Calculated properties

Q: What does r2SCAN give for tetragonal Ga4Al2N3As3 in P-4m2?
A: The enthalpy of formation is -0.38 eV/atom.

Q: What does r2SCAN give for monoclinic InAlGa2Sb3As in Pm?
A: The enthalpy of formation is -0.23 eV/atom.

Task: estimate the PBEsol result for hexagonal Zr2S in P6_3/mmc (uniaxially strained by -0.75% along [0001]).
Answer: calculated band gap Eg 0.00 eV

Q: What does r2SCAN give for rhombohedral BeCd3TeS3 in R3m?
A: The softest optical mode frequency at q = 0 (negative if unstable) is 46.42 1/cm.

Q: What does r²SCAN-L give for orthorhombic Ni2Al in Cmc2_1 (at p = 5 GPa)?
A: The volume is 11.5 Å³/atom.

Q: What does r²SCAN+SOC give for tetragonal Sc2Au4Cu2B in I4/mmm?
A: The volume is 15.9 Å³/atom.

Q: What does HSE06 give for rhombohedral Pb5S4Te in R-3m?
A: The calculated band gap Eg is 0.89 eV.

Task: estimate the r2SCAN result for diamond (C) (uniaxially strained by +2.4% along [111]).
Answer: volume 5.8 Å³/atom
In the lab, unstrained C (Fd-3m) shows a volume of 5.67 Å³/atom (283 K, diffraction).

Task: estimate the PBEsol result for FeCo4 in R-3m (on the lattice of IrCo4) (remark: without LO-TO splitting).
Answer: highest optical phonon frequency at Γ 274 1/cm

Q: What does r2SCAN give for Rb2NbSeI2Br3 in Fmm2?
A: The enthalpy of formation is -1.43 eV/atom.

Task: estimate the r2SCAN result for cubic CdSiF6 in Fm-3m (remark: without LO-TO splitting).
Answer: highest optical phonon frequency at Γ 725 1/cm

Q: What does DD-r²SCANH give for orthorhombic SrYAgSe3 in Cmcm?
A: The calculated band gap Eg is 2.61 eV.

Task: estimate the PBEsol result for trigonal SrCa2F6 in P-31m ((0001)-plane biaxial strain: +0.8%) (remark: without LO-TO splitting).
Answer: highest optical phonon frequency at Γ 385 1/cm

Q: What does r2SCAN give for rhombohedral In3Ga5P2As6 in R3m?
A: The softest optical mode frequency at q = 0 (negative if unstable) is 27.34 1/cm.

Task: estimate the rigid-ion Morse (force field) result for triclinic BaCaGe4O10 in P1 (remark: doubtful: the cell and its end members may not have kept one structure).
Answer: enthalpy of mixing ΔH_mix from the P-1 end members CaGe2O5 and BaGe2O5 4.275 meV per atom

Task: estimate the rVV10 result for Hf2WSSe5 in P3m1.
Answer: enthalpy of formation -0.95 eV/atom